First-principles data

tetragonal AuPd<sub>15</sub>Sb<sub>4</sub> [P4/mmm]
functional: r2SCAN
bulk modulus: 158 GPa

rock-salt NZr [Fm-3m]
functional: r2SCAN+rVV10
bulk modulus: 269 GPa
lab value: bulk modulus = 248 GPa

NiVO4 [C2/m]
functional: r2SCAN+U
bulk modulus: 130 GPa

α-Ga<sub>2</sub>O<sub>3</sub> [R-3c]
functional: PBEsol
bulk modulus: 220 GPa
lab value: bulk modulus = 220 GPa (powder, synchrotron X-ray diffraction in a diamond-anvil cell)

triclinic As<sub>8</sub>Bi<sub>7</sub>IrS<sub>24</sub> [P1]
functional: r2SCAN+rVV10
bulk modulus: 39 GPa

ilmenite-type CuO<sub>3</sub>V [R-3]
functional: r2SCAN
bulk modulus: 168 GPa

Ag6ZnIn3 [P21/m]
functional: r2SCAN
bulk modulus: 81 GPa

orthorhombic BBe<sub>3</sub>Nb<sub>3</sub> [Cmcm]
functional: r2SCAN
bulk modulus: 191 GPa

thortveitite (O<sub>7</sub>Sc<sub>2</sub>Si<sub>2</sub>)
functional: r2SCAN
bulk modulus: 173 GPa

Pb2TeO5 [C2/c]
functional: r2SCAN+rVV10
bulk modulus: 88 GPa

monoclinic C<sub>2</sub>F<sub>5</sub>LaN<sub>4</sub>Sr<sub>3</sub> [Cm]
functional: r2SCAN
bulk modulus: 83 GPa

Cd4BeSe5 [I-4]
functional: r2SCAN+rVV10
bulk modulus: 58 GPa

cubic CaH<sub>6</sub>IrNa [F-43m]
functional: r2SCAN
bulk modulus: 47 GPa

cubic La<sub>2</sub>O<sub>3</sub>
functional: r2SCAN+rVV10
bulk modulus: 122 GPa
lab value: La2O3 (A-type hexagonal, P-3m1): bulk modulus = 113 GPa

monoclinic Co<sub>2</sub>LiO<sub>15</sub>P<sub>5</sub> [Pc]
functional: r2SCAN+U
bulk modulus: 73 GPa

Mg2In6Sn [P-1]
functional: r2SCAN+rVV10
bulk modulus: 46 GPa

CeCu3Mn4O12 [Im-3, no. 204]
functional: r2SCAN
bulk modulus: 217 GPa

Fe8Co2Ge [P-1]
functional: r2SCAN
bulk modulus: 174 GPa

orthorhombic NiO<sub>4</sub>S [Cmcm]
functional: r2SCAN+U+rVV10
bulk modulus: 99 GPa

tetragonal Al<sub>6</sub>MoO<sub>16</sub>Sr<sub>4</sub> [I-4m2]
functional: r2SCAN
bulk modulus: 94 GPa

monoclinic As<sub>7</sub>In<sub>24</sub>OsTe<sub>24</sub> [Cm]
functional: r2SCAN+rVV10
bulk modulus: 33 GPa

tetragonal Cu<sub>3</sub>Ge<sub>2</sub>Mn<sub>2</sub>Se<sub>8</sub>Zn [P-4]
functional: r2SCAN
bulk modulus: 59 GPa

rhombohedral Al<sub>4</sub>As<sub>3</sub>CdPSe [R3m]
functional: r2SCAN
bulk modulus: 73 GPa

trigonal NpRh<sub>3</sub>Zn<sub>2</sub> [P-3m1]
functional: r2SCAN
bulk modulus: 169 GPa